Computed values

When Y10PtIn3 (space group P63/mmc) is calculated with DFT (r2SCAN), the states at Fermi level with spin-orbit coupling is 0.65 per eV per atom. When KClO3 (space group Pnma) is calculated with hybrid DFT (HSE06), the calculated band gap is 7.33 eV. Experimentally, KClO3 (P21/m) has a band gap of 8.0 eV (reflection and photoemission yield spectra). We ran DFT (r2SCAN) on HfNiPtAl (space group F-43m) and found that its interband ε2 (0.5 eV) is 40, its interband ε2 (0.75 eV) is 56, its interband ε2 (1 eV) is 29, its interband ε2 (1.25 eV) is 15, its interband ε2 (1.5 eV) is 9.3 and its interband ε2 (2 eV) is 8.8. When Pt2Cu5B (space group Pbam) is calculated with DFT (r2SCAN), the states at the Fermi level per eV per atom of its element (Pt 5d) is 0.30, the states at the Fermi level per eV per atom of its element (Cu 3d) is 0.11 and the states at the Fermi level per eV per atom of its element (B 2p) is 0.32.